## O6 Sc2 Si1 Zn1 (space group P-6m2)
MACE-MPA-0 (machine-learned potential) results
remark: without LO-TO splitting
ω_max(Γ): 1008 1/cm

## monoclinic Ni4B3, +1% (100) biaxial strain
DFT (PBE) results
a: 6.325 Å
cell parameter along the b axis: 4.944 Å
cell length c: 7.926 Å
D_calc: 7.318 g/cc
mean nearest-neighbour distance: 1.998 Å
smallest first-neighbour distance of boron: 1.876 Å
observed: Ni4B3 (C2/c): a = 6.428, b = 4.88, c = 7.819 Å (crystal structure refinement, on the paper's own axes); unstrained Ni4B3 (monoclinic, C2/c): density 7.43 g/cm³ (theoretical density)

## Bi2 Ge1 Se2 Te2, two-dimensional (2D) nanosheet
DFT (PBEsol) results
remark: doubtful
electron affinity (EA): 4.55 eV

## Ge1 Na2 S4 Sr1 (space group I-42m)
r2SCAN+D3(BJ) results
theoretical E_gap: 2.93 eV
observed: Ge1 Na2 S4 Sr1 (trigonal): band gap 3.8 eV

## KLiTe2 (space group P63/mmc), at 1 GPa
DFT (PBE) results
mean atomic volume: 33.8 Å^3/atom

## Ni1 W1 Zr1 (space group Imma), AFM, alternating (010) planes
DFT (r2SCAN) results
net magnetic moment μ: 0.00 μB per atom

## CuPt-ordered GaP0.5As0.5
GFN1-xTB (tight binding) results
softest optical mode frequency at q = 0 (negative if unstable): 58.84 1/cm

## ferroelectric lithium niobate, uniaxial strain ε = -2% along [1-100]
HSE06@PBE results
theoretical minimum direct band gap: 5.521 eV
observed: unstrained LiNbO3 (R3c): smallest direct gap 4.3 eV (single crystal, 298 K, direct transition)